{"formula": "(100) BaAgSF surface", "sg": "P4/nmm", "case": "4.2-Å-thick slab", "xc": "r2SCAN", "calculated lowest direct bandgap [eV]": 1.708}
{"formula": "RhCu2Al4", "sg": "Cmmm", "case": "neutral aluminum vacancy defect (VAl) (12-fold site), 42-atom supercell, elemental reference states", "xc": "HSE06", "remark": "doubtful: it includes the strain energy of another functional's geometry", "ΔE_f [eV]": 2.0}
{"formula": "Cu3PS4", "sg": "Pmn21", "xc": "mTASK", "calculated widest DOS gap near the Fermi level E_F [eV]": 1.880, "calculated occupied-unoccupied gap [eV]": 1.880}
{"formula": "Cs2HfBrI5", "sg": "I4mm", "case": "neutral H interstitial, 36-atom cell, from the pure elements", "xc": "PBEsol", "ΔE_f [eV]": 1.9}
{"formula": "(101) CoPt5 surface", "sg": "P4/mmm", "case": "10.6-Å-thick slab", "xc": "LDA", "work function Φ [eV]": 5.6}
{"formula": "(110) Mg3Sc4Cu surface", "sg": "P4/mmm", "case": "9.2-Å-thick slab", "xc": "r²SCAN+D3(BJ)", "remark": "doubtful: it includes the strain energy of another functional's geometry", "γ_surf [J m-2]": 1.4}
{"formula": "(100) Cs2NiCl5 surface", "sg": "I4mm", "case": "14.4-Å-thick slab", "xc": "HSE06", "magnetic moment per atom [μB/atom]": 0.1}
{"formula": "ZrSnSe4", "sg": "Imm2", "xc": "rVV10", "B_0 [GPa]": 28}
{"formula": "GeSeTe", "sg": "I212121", "xc": "GW (G₀W₀@r²SCAN)", "optical absorption threshold at 10 per micron [eV]": 2.288, "reflectance (589 nm) [%]": 36.35, "refractive index at 589 nm": 4.034, "optical extinction coefficient at a wavelength of 589 nm": 0.098, "refractive index at 193 nm": 1.969, "optical extinction coefficient at a wavelength of 193 nm": 2.114}
{"formula": "RhPoBr", "case": "neutral bromine vacancy defect (VBr) in a sheet, 36-atom host supercell", "xc": "HISS", "EA [eV]": 4.1}
{"formula": "In6CPN", "sg": "P-1", "xc": "r2SCAN", "average distance from P to its 6 nearest neighbors [Å]": 2.664}
{"formula": "Pd2Al", "sg": "Pnma", "case": "silicon substituting for aluminum (SiAl), 1 out of 8", "xc": "MACE-MPA-0 (machine-learned potential)", "substitution energy E_sub [eV]": 0.5}
{"formula": "Mg2CdHgTe4", "sg": "I-4", "case": "bismuth substituting for tellurium (BiTe), 1 out of 16", "xc": "HSE06", "remark": "doubtful", "calculated widest DOS gap near the Fermi level E_F [eV]": 1.142, "total spin magnetic moment of the cell [μB]": 1, "largest atomic spin magnetic moment [μB]": 0.288}
{"formula": "Co4PtAl5", "sg": "P4/mmm", "case": "neutral cobalt-on-aluminum antisite (CoAl) (site 3 of 3), 40-atom host supercell", "xc": "PBEsol", "electronic density of states near the Fermi level (within about 0.4 eV) [states/eV per atom]": 0.527, "spin polarization near the Fermi level [%]": -12.27, "total spin magnetic moment of the cell [μB]": 3.561, "largest atomic spin magnetic moment [μB]": 1.660}
{"formula": "IrGeSe", "case": "slab cut parallel to the (001) plane, thickness t ≈ 14 Å (ordered-cell indices), Te substitution at the outermost Se sites", "xc": "HSE06", "calculated band-gap energy [eV]": 0.0}
{"formula": "TlAlPo2", "sg": "I4/mcm", "case": "(101) surface, 10.7 Å film", "xc": "PET-MAD-S 1.6 (machine-learned potential)", "γ_surf [J m-2]": 0.4}
{"formula": "AcFePb2O6", "sg": "R3", "case": "gallium substituting for lead (GaPb) (site 2 of 2), 1 out of 6", "xc": "r2SCAN", "a-axis lattice constant [Å]": 5.729, "lattice parameter c [Å]": 15.18, "avg. dopant–NN distance (6 neighbors) [Å]": 2.052, "relative change in volume per atom [%]": -5.230}
{"formula": "PbHfO3", "sg": "R3m", "case": "neutral Pb vacancy, 35-atom cell", "xc": "HSE06", "calculated widest DOS gap near the Fermi level E_F [eV]": 4.449, "calculated occupied-unoccupied gap [eV]": 0.000, "experiment": "undoped PbHfO3 (perovskite, Pbam): band gap = 3.4 eV (optical measurement)"}
{"formula": "NbV2C2", "sg": "R-3m", "xc": "LDA", "calculated band-gap energy [eV]": 0.0}
{"formula": "Y2SnTe4", "sg": "C2/m", "xc": "r2SCAN", "minimum interatomic distance [Å]": 3.031}
{"formula": "(11-20) Ge3SeTe2 surface", "sg": "P3m1", "case": "8.2-Å-thick slab", "xc": "r2SCAN", "γ_surf [J m-2]": 0.3}
{"formula": "(11-20) LiBa2CuP2 surface", "sg": "P-6m2", "case": "8.6-Å-thick slab", "xc": "r2SCAN", "γ_surf [J m-2]": 0.7}
{"formula": "Al2Ga2N3P", "sg": "Pm", "xc": "LDA", "calculated band-gap energy [eV]": 0.0}
{"formula": "SrSnO3 (strontium stannate)", "sg": "Imma", "case": "iridium substituting for strontium (IrSr), 1 out of 8", "xc": "HSE06", "remark": "doubtful: it includes the strain energy of another functional's geometry", "substitution energy E_sub [eV]": 10.0}